Computed values

PBEsol+D3(BJ) predicts that CsLi2BiBr6 (#148) (-1% (10-10) biaxial strain) has a theoretical electronic band gap of 3.27 eV. PBEsol predicts that HgMn4S2Te3 (R3m) (on the lattice of HgZn4S2Te3) has a theoretical electronic band gap of 0.00 eV. DD-RSH-CAM predicts that Li2BaZrO4 (#121) has a theoretical electronic band gap of 7.21 eV. HSE06 predicts that MgMn2Se2Te (#44) (lattice fixed to that of MgZn2Se2Te) has a theoretical electronic band gap of 1.92 eV. HSE06 gives BaNiSi2 (#160) a theoretical electronic band gap of 0.00 eV. PBEsol predicts that HfGeO4 (I41/a) (+2.4% biaxial strain in the (001) plane) has a theoretical electronic band gap of 3.84 eV. HSE06+D3(BJ) gives SnS2 (R-3m) a theoretical electronic band gap of 2.16 eV. In the lab, SnS2 (hexagonal, P-3m1) shows a band gap of 2.22 eV (300 K). HSE06 gives Ca2MgSe3 (P-3m1) a theoretical electronic band gap of 3.18 eV. HSE12 predicts that Ag2Pd3Zn (#123) (remark: doubtful: it relaxed to a cell whose proportions differ from the given one's by over 8%) has a theoretical electronic band gap of 0.00 eV. r2SCAN predicts that WMoO6 (#160) (ε_[0001] = +1%, uniaxial) has a theoretical electronic band gap of 2.37 eV. PBE0 predicts that SnGeSi6 (#25) ([010], [001] shear strain component = +3%) has a theoretical electronic band gap of 1.39 eV. PBEsol predicts that RbLiZrF6 (#149) (lattice fixed to that of CsLiZrF6) has a theoretical electronic band gap of 7.22 eV. B1WC predicts that Al5Bi2As2Sb (#160) has a theoretical electronic band gap of 0.69 eV. optB88-vdW predicts that RbNa2AuO2 (#58) has a theoretical electronic band gap of 2.14 eV. HSE06 predicts that TiPdZn2 (#44) has a theoretical electronic band gap of 0.00 eV. DD-RSH-CAM predicts that K2ZnSe2 (#72) has a theoretical electronic band gap of 4.10 eV. When it is measured, the band gap is 3.4 eV (powder, diffuse reflectance).